At the MACE-MPA-0+D3(BJ) (machine-learned potential) level, Ga$_{2}$TeSe in P$\bar{3}$m1 ([0001] axis strained uniaxially by -3.6%) (remark: without LO-TO splitting) shows a highest phonon wavenumber at q = 0 (without LO–TO splitting) of 274 cm-1.
At the DFT-PBE level, lanthanum lutetium oxide in P3m1 ([0001] axis strained uniaxially by -1.6%) (remark: without LO-TO splitting) shows a highest phonon wavenumber at q = 0 (without LO–TO splitting) of 518 cm-1.
At the DFT-PBEsol level, GaIn$_{2}$P$_{3}$ in Imm2 ([010] axis strained uniaxially by -1.6%) (remark: without LO-TO splitting) shows a highest phonon wavenumber at q = 0 (without LO–TO splitting) of 366 cm-1.
Experimentally, NiO (Fm-3m) has a highest zone-centre phonon of 399 cm⁻¹ (at room temperature, by infrared reflectivity, on a single crystal). According to DFT-PBEsol, NiO in Fm-3m (at 20 GPa) (remark: doubtful; without LO-TO splitting) has a highest phonon wavenumber at q = 0 (without LO–TO splitting) of 439 cm-1.
Experiment gives unstrained BaZrO3 (cubic perovskite, Pm-3m) a highest zone-centre phonon of 516 cm⁻¹ (single crystal, infrared reflectivity with Kramers-Kronig analysis). According to revPBE, cubic BaZrO3 in Pm-3m (-1.2% uniaxial strain along [111]) (remark: without LO-TO splitting) has a highest phonon wavenumber at q = 0 (without LO–TO splitting) of 474 cm-1.
Experimentally, CdS (F-43m) has a highest zone-centre phonon of 246 cm⁻¹ (film, 4.1 nm, 100 K, in situ resonant Raman). According to Stillinger-Weber (force field), wurtzite CdS in P63mc (-2.4% biaxial strain in the (0001) plane) (remark: without LO-TO splitting) has a highest phonon wavenumber at q = 0 (without LO–TO splitting) of 395 cm-1.
At the DFT-PBEsol level, NiInSn in F-43m (remark: without LO-TO splitting) shows a highest phonon wavenumber at q = 0 (without LO–TO splitting) of 181 cm-1.
In the lab, AlN (F-43m) shows a highest zone-centre phonon of 646 cm⁻¹ (film, infrared spectroscopic ellipsometry). At the DFT-PBEsol level, wurtzite aluminum nitride in P6$_{3}$mc ((10$\bar{1}$0) in-plane biaxial strain of -0.8%) (remark: without LO-TO splitting) shows a highest phonon wavenumber at q = 0 (without LO–TO splitting) of 725 cm-1.
At the SevenNet-l3i5 (machine-learned potential) level, Al$_{2}$ScGaO$_{6}$ in Imm2 (remark: without LO-TO splitting) shows a highest phonon wavenumber at q = 0 (without LO–TO splitting) of 735 cm-1.
According to MACE-MPA-0 (machine-learned potential), SnGeHfZrO$_{6}$ in R3m (remark: without LO-TO splitting) has a highest phonon wavenumber at q = 0 (without LO–TO splitting) of 741 cm-1.
At the DFT-PBEsol level, PbZrO3 in Amm2 (remark: without LO-TO splitting) shows a highest phonon wavenumber at q = 0 (without LO–TO splitting) of 555 cm-1.
At the DFT-PBEsol level, Pb3In2O6 in I4/mmm (remark: without LO-TO splitting) shows a highest phonon wavenumber at q = 0 (without LO–TO splitting) of 581 cm-1.
At the DFT-r2SCAN level, löllingite-type ruthenium diarsenide (remark: without LO-TO splitting) shows a highest phonon wavenumber at q = 0 (without LO–TO splitting) of 303 cm-1.
At the DFT-r2SCAN level, Ga$_{2}$NP in P3m1 ([0001] axis strained uniaxially by +1.2%) (remark: without LO-TO splitting) shows a highest phonon wavenumber at q = 0 (without LO–TO splitting) of 565 cm-1.
According to DFT-PBE, GeSi$_{2}$N$_{4}$ in Imma (remark: without LO-TO splitting) has a highest phonon wavenumber at q = 0 (without LO–TO splitting) of 882 cm-1.
At the MACE-MPA-0 (machine-learned potential) level, VWO$_{4}$ in Cmmm (remark: doubtful: it relaxed to a cell whose proportions differ from the given one's by over 8%; without LO-TO splitting) shows a highest phonon wavenumber at q = 0 (without LO–TO splitting) of 786 cm-1.
According to PBE+D3(BJ), WMoS2Se2 in P-6m2 (-1.5% biaxial strain in the (0001) plane) (remark: without LO-TO splitting) has a highest phonon wavenumber at q = 0 (without LO–TO splitting) of 432 cm-1.
At the DFT (LDA) level, NiCu$_{2}$O$_{3}$ in P4$_{2}$/mmc (remark: without LO-TO splitting) shows a highest phonon wavenumber at q = 0 (without LO–TO splitting) of 636 cm-1.
According to SevenNet-l3i5 (machine-learned potential), Pd$_{3}$Co$_{5}$ in Pm (remark: without LO-TO splitting) has a highest phonon wavenumber at q = 0 (without LO–TO splitting) of 325 cm-1.
According to DFT-PBE, CuPt-ordered In$_{2}$PAs in R3m ((0001) in-plane biaxial strain of -2%) (remark: without LO-TO splitting) has a highest phonon wavenumber at q = 0 (without LO–TO splitting) of 295 cm-1.
Experiment gives InAs (F-43m) a highest zone-centre phonon of 215 cm⁻¹ (polycrystal, far-infrared reflectivity). According to DFT-PBE, rock-salt indium arsenide in Fm$\bar{3}$m (remark: without LO-TO splitting) has a highest phonon wavenumber at q = 0 (without LO–TO splitting) of 109 cm-1.
According to DFT-PBEsol, ZrHfS$_{4}$ in P$\bar{4}$m2 (remark: without LO-TO splitting) has a highest phonon wavenumber at q = 0 (without LO–TO splitting) of 381 cm-1.
According to MACE-MPA-0 (machine-learned potential), Al$_{2}$GaInSe$_{6}$ in Cm (remark: without LO-TO splitting) has a highest phonon wavenumber at q = 0 (without LO–TO splitting) of 386 cm-1.
At the MACE-MPA-0 (machine-learned potential) level, MnVCaSrO$_{6}$ in Pmmm (remark: without LO-TO splitting) shows a highest phonon wavenumber at q = 0 (without LO–TO splitting) of 556 cm-1.